DFT-PBEsol gives Sn incorporated on the Zr sublattice (Sn_Zr) in N4Y3Zr2 (space group P-3m1) (site fraction 1/8) a substitution energy E_sub of 5.91 eV. OFR2 predicts that MnCoFe2Pt4Pd2Ni2 (space group Pm) (remark: doubtful: it includes the strain energy of another functional's geometry) has a mixing enthalpy with respect to Pm MnCoFe6Pd2Ni2 and Pm MnCoPt6Pd2Ni2 of -27.95 meV atom⁻¹. In experiments on bulk Si2Ti (Fddd), the band gap is 0 eV (a metal, no gap). DFT-HSE06 predicts that the (0001) face of hexagonal C40 Si2Ti (film thickness 4.4 Å) has a computed energy gap of 0.00 eV. PET-OMAD-S (machine-learned potential) predicts that As2Ga6N3P (space group P31m) has an elastic stiffness c44 of 38.30 GPa, a highest Gamma-point phonon wavenumber of the calculated cell of 557.9 cm⁻¹, a ν (Hill average) of 0.310, an empirical-model Hv of 6.453 GPa, a longitudinal acoustic velocity (polycrystalline average) of 5.331 km/s and a polycrystalline transverse sound velocity of 2.797 km/s. r2SCAN+rVV10 gives an atomically thin sheet of MoSeTe3W (space group Pmn21) (1L) a ΔH_f of -0.23 eV/atom. HISS predicts that Mg incorporated on the Ca sublattice (Mg_Ca) in Ca2CuO3 (space group Immm) (site fraction 1/10) has a DOS near E_F (about ±0.4 eV) of 0.095 states/eV per atom. DFT-PBEsol predicts that a neutral Mn vacancy (site 2 of 2) in Mn3Ge (space group I4/mmm) (32-atom cell) has a mean outward NN displacement Δr around the defect of -0.031 angstrom and a maximum change in position of a host atom of 0.085 angstrom. DFT-PBEsol predicts that a (100)-oriented slab of Br4CaK2 (~12 Å thick, indexed on the ordered crystal's axes) has a computed minimum direct band gap of 4.294 eV.